First-principles data

With RPBE, we obtain for L21 AlRu2Ti a volume of 14.4 Å³/atom. Calculations on Ga2SbBi (P4mm) (at 6 GPa) with vdW-DF2 (remark: doubtful: it relaxed to a cell whose proportions differ from the given one's by over 8%) yield a volume of 27.1 Å³/atom. With DFT (LDA), we obtain for AlGa2YN4 (Pm, monoclinic) a volume of 12.4 Å³/atom. Calculations on ordered PbHf0.5Ti0.5O3 (Amm2, orthorhombic) with DFT (r2SCAN) yield a volume of 13.5 Å³/atom. Calculations on ZnK4P2 (R-3m, rhombohedral) with DFT (PBE) yield a volume of 34.7 Å³/atom. In experiments on ZnK4P2 (R-3m), the volume is 34.53 Å³/atom (diffraction). Calculations on D022 Ni3V with DFT (PBE) yield a volume of 11.2 Å³/atom. As measured, it has a volume of 11.31 Å³/atom (diffraction). Calculations on BaCa2Bi2 (P-3m1) with LAK yield a volume of 42.9 Å³/atom. Calculations on Mo4SSe7 (Cm) (+0.8% uniaxial strain along [010]) with PET-OMat-S+D3(BJ) (machine-learned potential) yield a volume of 19.6 Å³/atom.